DFT results

Q: What does r²SCAN give for Ta3V in Pm (no spin)?
A: The heat of formation is -0.03 eV/atom.

Task: estimate the r²SCAN+rVV10 fit to orders, Monte Carlo result for Cr2SeSI2 in P21/m, No. 11 (remark: from a model that lacks a coupling along its rows).
Answer: Curie temperature from energy mapping 234 K

Q: What does r²SCAN give for LiAgFeNbO5 in Pca21, No. 29?
A: The heat of formation is -2.00 eV/atom.

Q: What does r²SCAN+DMFT at 600 K with a fixed double counting give for ScVRh2 in Fm-3m, No. 225 (double counting: fixed, bands: r2scan, kelvin: 600)?
A: The magnetic-ion contribution to the states at the poorer edge of the DMFT gap (0 if there is no gap or a wide band sets it) is 0.00 %.

Q: What does r²SCAN give for YNbCo in P4/mmm, No. 123?
A: The largest local moment is 1.56 μB, the μ_0M_s is 0.00 T, the magnitude of the spin polarisation of the Fermi-level density of states is 0.00 % and the energy change from FM to the most stable non-FM ordering is -6 meV per magnetic atom.

Q: What does r²SCAN give for ZrCoPd2 in P3m1, No. 156?
A: The heat of formation is -0.55 eV/atom.

Task: estimate the r²SCAN result for Sr3MoTe5 in I4/mcm, No. 140 (remark: the magnetic order is undecided).
Answer: total magnetic moment per atom 0.00 μB/atom

Task: estimate the r²SCAN result for BaRe4O12 in Im-3m, No. 229.
Answer: heat of formation -1.92 eV/atom

Task: estimate the r²SCAN result for Ag2SeO4 in Fd-3m, No. 227.
Answer: cell volume per atom 13.6 A^3/atom
Experiment gives Ag2SeO4 (Fddd) a volume of 14.60 Å³/atom (diffraction).

Q: What does HSE give for Mn2GeWO6 in P-1, No. 2?
A: The total magnetic moment per atom is 0.00 μB/atom.

Task: estimate the r²SCAN result for Co3Ni in I4/mmm, No. 139.
Answer: total magnetic moment per atom 1.56 μB/atom

Q: What does r²SCAN give for NiNb2N4 in Immm, No. 71?
A: The total magnetic moment per atom is 0.00 μB/atom.